According to TPSS, wurtzite AlN (P6₃mc) has a volume per atom of 10.5 A^3/atom. Experimentally, it has a volume of 10.43 Å³/atom (diffraction).

According to SevenNet-0 (machine-learned potential), Mg₃CaGe₈O₂₀ (Pm) has a volume per atom of 10.7 A^3/atom.

At the r2SCAN level, Os₂SrO₆ (P-31m) shows a volume per atom of 13.9 A^3/atom.

According to HSE12s, Cu₄Mg₄ScCa (P-1) has a volume per atom of 20.6 A^3/atom.

According to HSE06, In2Ga3Sb5 (I-4m2) has a volume per atom of 31.3 A^3/atom.

According to PBEsol, Co2ZnB (P21/m) has a volume per atom of 9.7 A^3/atom.

According to PBEsol, SrCrF6 (R-3m) has a volume per atom of 12.4 A^3/atom. In experiments on it, the volume is 12.52 Å³/atom (diffraction).

At the MACE-MPA-0 (machine-learned potential) level, Zn₅S₄Se (I-4m2) shows a volume per atom of 20.9 A^3/atom.

According to SevenNet-0 (machine-learned potential), V₅Si (Cmmm) has a volume per atom of 13.2 A^3/atom.

According to MACE-MPA-0 (machine-learned potential), Mn₂ScC₂ (Fddd) has a volume per atom of 10.6 A^3/atom.

According to r2SCAN, GaAl₂InP₃Sb (Pm) has a volume per atom of 23.8 A^3/atom.

At the PET-OMat-S (machine-learned potential) level, ZnCo₂Ge (P4/mmm) shows a volume per atom of 12.0 A^3/atom.

At the r2SCAN level, IrCrTiHf (I4/mmm) (remark: doubtful) shows a volume per atom of 15.8 A^3/atom.

According to PBEsol, Ni2AuCuN (P4/mmm) has a volume per atom of 11.0 A^3/atom.

At the SOGGA11 level, Ga₄MgBa (P6/mmm) shows a volume per atom of 24.8 A^3/atom.

According to r2SCAN, BeMgSi₂AsP₃ (P1) has a volume per atom of 19.3 A^3/atom.

At the r2SCAN level, SrCuBiS3 (P21/m) shows a volume per atom of 23.7 A^3/atom.

At the MACE-MPA-0 (machine-learned potential) level, GaTi₃Zr₃Sb₂ (P-62m) shows a volume per atom of 19.9 A^3/atom.

At the LDA+U level, FeAlCa₆O₂ (Fm-3m) shows a volume per atom of 21.0 A^3/atom.

According to SevenNet-0 (machine-learned potential), CoSrSi (P4/nmm) (remark: doubtful: it relaxed to a cell whose proportions differ from the given one's by over 8%) has a volume per atom of 21.9 A^3/atom.

At the r2SCAN level, L21 InNi₂Zr shows a volume per atom of 15.4 A^3/atom.

According to PBEsol, K₃P (P6₃/mmc) has a volume per atom of 34.3 A^3/atom.

At the r2SCAN level, FePd2Ni6 (C2/m) shows a volume per atom of 11.8 A^3/atom.

At the Stillinger-Weber (force field) level, Zn₂Cd₂S₃Te (R3m) shows a volume per atom of 24.0 A^3/atom.